formula	space group	system	experiment	method	remark	highest zone-center phonon [cm-1]
Ga2Al4N5P	P3m1	+2.25% biaxial strain in the (11-20) plane	-	PET-OMat-S (machine-learned potential)	without LO-TO splitting	760
Ba₂Sb₂O₇	Imma	-	-	HSE06	without LO-TO splitting	753
Ba2Sn3O8	C2/m	-0.75% biaxial strain in the (001) plane	-	HISS	without LO-TO splitting	664
GaInCu₂S₄	I-4	-	-	PBEsol	without LO-TO splitting	339
GaIrBe₄	F-43m	-	-	SevenNet-0+D3(BJ) (machine-learned potential)	without LO-TO splitting	803
InSc₂Ag	P4/mmm	-	-	r2SCAN	without LO-TO splitting	238
LiYF4	P4/mmm	-	LiYF4 (I41/a): highest zone-centre phonon 447 cm⁻¹ (Raman)	PET-MAD-S 1.6 (machine-learned potential)	without LO-TO splitting	436
Sn₂Pb₂Se₂TeS	Cm	-1.6% strain applied along the [010] axis	-	r2SCAN	doubtful: the cells may differ in a second way, such as a distortion that only some of them made, so their differences needn't come from the stated change; without LO-TO splitting	178
MoCrN	P4/nmm	-	-	r2SCAN	without LO-TO splitting	560
Sn₂ReZrS₈	C2/m	-	-	PBEsol	without LO-TO splitting	356
ThCdNAs	R-3m	-1.5% uniaxial strain along [11-20]	-	HSE06	without LO-TO splitting	547
Cd₈S₆SeTe	R3m	-2% strain applied along the [0001] axis	-	r2SCAN	without LO-TO splitting	295
SnAuNi	I4/mmm	+0.75% strain applied along the [100] axis	-	PBEsol	without LO-TO splitting	204
Al₃Au₂PtTi₂Hf	Amm2	-	-	PBEsol	without LO-TO splitting	376
ZnCdTl₂F₆	P4/mmm	P = 2 GPa	-	r2SCAN	without LO-TO splitting	521
Ba₅SSe₄	Immm	-	-	PET-OMat-S (machine-learned potential)	without LO-TO splitting	186
Hg₂Zn₃CdS₅Se	Cm	+2.4% biaxial strain parallel to (001)	-	PBEsol	without LO-TO splitting	307
InIr₃	I4/mmm	-	-	PET-OMAD-S (machine-learned potential)	without LO-TO splitting	217
Ga₃Co₂Ni	P4/mmm	-	-	r2SCAN	without LO-TO splitting	253
AlGa₂ZnCa	I-4m2	-	-	HISS	without LO-TO splitting	280
TaCu2Al	Fm-3m	-	-	r2SCAN	without LO-TO splitting	275
Zn₃AuPd₂	P4/mmm	P = 5 GPa	-	PET-MAD-S 1.6 (machine-learned potential)	without LO-TO splitting	212
Cu₂SrTe₂	I4/mmm	-	-	BLYP	without LO-TO splitting	124
TiNbSe4	P2/m	+1% biaxial strain in the (001) plane	-	r2SCAN+D3(BJ)	without LO-TO splitting	309